Computed values

DFT (PBEsol) predicts that Al₃PAs₂ [No. 44] has a longitudinal wave velocity of the polycrystalline aggregate of 6.341 km s⁻¹, a v_t (polycrystal) of 3.553 km s⁻¹ and a Debye temperature from elastic constants of 420.1 K. DFT (PBE) gives InAlPAs [No. 160] (strained +4.5% in shear between [11̄00] and [0001]) a total energy per atom referenced to zero strain of 4.607 meV per atom and a σ_shear of 1.304 GPa. DFT (PBEsol) predicts that InGa₂AlO₆ [No. 146] has a hole effective mass (harmonic mean over directions) of 1.692 m₀. MEAM (force field) gives MnCo3Ni [R3m] (at 2 GPa) a V/N of 11.1 Å³ per atom. revPBE predicts that body-centered cubic Mo has a near-Fermi-level density of states (DOS, window half-width ≈ 0.2 eV) of 0.633 states/eV per atom and an average Fermi velocity of 7.804 10⁵ m/s. DFT (PBEsol) gives HgTe [No. 154] (-2.25% uniaxial strain parallel to [11̄00]) a V/N of 29.6 Å³ per atom. As measured, unstrained HgTe (F-43m) has a volume of 33.85 Å³/atom (diffraction). PET-MAD-S 1.6 (machine-learned potential) gives Zn₇SeSTe₅ [No. 8] a G_Hill of 26.35 GPa, a VRH-averaged elastic modulus E of 67.43 GPa, a VRH Poisson's ratio of 0.280, a longitudinal wave velocity of the polycrystalline aggregate of 3.973 km s⁻¹, a v_t (polycrystal) of 2.197 km s⁻¹ and a Debye temperature from elastic constants of 245.3 K. DFT (PBEsol) gives LaYAl2O6 [R32] (+1.6% biaxial strain in the (0001) plane) a total energy per atom referenced to zero strain of 7.439 meV per atom and a direction-averaged in-plane stress σ_ip (positive for tension) of 7.068 GPa.